r2SCAN predicts that TaWGe (P-62m, hexagonal) has a theoretical SOC-corrected band gap of 0.00 eV.

r2SCAN gives Ba3PtGa2 (C2/c, monoclinic) a theoretical SOC-corrected band gap of 0.00 eV.

r2SCAN gives AuNbS2 (P63/mmc) a theoretical SOC-corrected band gap of 0.00 eV.

r2SCAN gives La2HfPd9 (P4/mmm, tetragonal) a theoretical SOC-corrected band gap of 0.00 eV.

r2SCAN gives La5RhAu2N (Cmc2_1, orthorhombic) a theoretical SOC-corrected band gap of 0.00 eV.

HSE06 gives HfGe (Pnma, orthorhombic) a theoretical SOC-corrected band gap of 0.00 eV. When it is measured, the band gap is 0 eV (metallic, no gap).

r2SCAN gives Mg3Ga2Sn2 (C2/m) a theoretical SOC-corrected band gap of 0.00 eV.

r2SCAN predicts that Au2AgAl (P4/mmm, tetragonal) has a theoretical SOC-corrected band gap of 0.00 eV.

r2SCAN predicts that AuSn (I4/mmm) has a theoretical SOC-corrected band gap of 0.00 eV. In experiments on AuSn (B8_1, P63/mmc), the band gap is 0 eV (a metal, no gap).

HSE06 gives Ba8PN3Br4 (R-3m, rhombohedral) a theoretical SOC-corrected band gap of 1.83 eV.

r2SCAN gives Nb4InSnC2 (P-6m2, hexagonal) a theoretical SOC-corrected band gap of 0.00 eV.

r2SCAN predicts that Hf2MoAl (Fm-3m, cubic) has a theoretical SOC-corrected band gap of 0.00 eV.

r2SCAN gives Sr2Pb3 (P4/mbm, tetragonal) a theoretical SOC-corrected band gap of 0.00 eV.

HSE06 gives Y5ScSb6 (C2/m) a theoretical SOC-corrected band gap of 0.00 eV.

r2SCAN gives Y2Zn2Sn (Cmmm, orthorhombic) a theoretical SOC-corrected band gap of 0.00 eV.

r2SCAN predicts that La8Rh2IrPt (P2/m, monoclinic) has a theoretical SOC-corrected band gap of 0.00 eV.

r2SCAN gives ScPd2Au (P4/mmm, tetragonal) a theoretical SOC-corrected band gap of 0.00 eV.

HSE06 predicts that lanthanum ditelluride (P4/nmm, tetragonal) has a theoretical SOC-corrected band gap of 0.00 eV.

HSE06 predicts that Tl2Ra3O5Cl2 (I4/mmm) has a theoretical SOC-corrected band gap of 0.00 eV.

r2SCAN predicts that Ba2CaPt4Zn3 (P-4m2) has a theoretical SOC-corrected band gap of 0.00 eV.

HSE06 gives Ti3Ni2Pt2As4 (Pm, monoclinic) a theoretical SOC-corrected band gap of 0.00 eV.

r2SCAN gives PtAg2Zn3 (Cmmm) a theoretical SOC-corrected band gap of 0.00 eV.

r2SCAN+rVV10 predicts that HgV2Se4 (C2/m, monoclinic) has a theoretical SOC-corrected band gap of 0.00 eV.

r2SCAN gives MnIr2Al8 (Immm, orthorhombic) a theoretical SOC-corrected band gap of 0.00 eV.

HSE06 predicts that Y3SbP2 (P-3m1, trigonal) has a theoretical SOC-corrected band gap of 0.00 eV.

HSE06 predicts that AuAsTe4 (C2/m) has a theoretical SOC-corrected band gap of 0.00 eV.

r2SCAN gives Sr3PtGa3 (C2/m, monoclinic) a theoretical SOC-corrected band gap of 0.00 eV.

r2SCAN gives Zr2BiP (P6_3/mmc, hexagonal) a theoretical SOC-corrected band gap of 0.00 eV.

r2SCAN predicts that UAu2Si2 (P4/nmm) has a theoretical SOC-corrected band gap of 0.00 eV. When UAu2Si2 (I4/mmm) is measured, the band gap is 0 eV (a metal, no gap).

r2SCAN gives MgPtZn (P-6m2, hexagonal) a theoretical SOC-corrected band gap of 0.00 eV.

r2SCAN predicts that Hf6InSn (P4/mmm, tetragonal) has a theoretical SOC-corrected band gap of 0.00 eV.

r2SCAN predicts that Cm2Cl5 (C2/c, monoclinic) has a theoretical SOC-corrected band gap of 0.00 eV.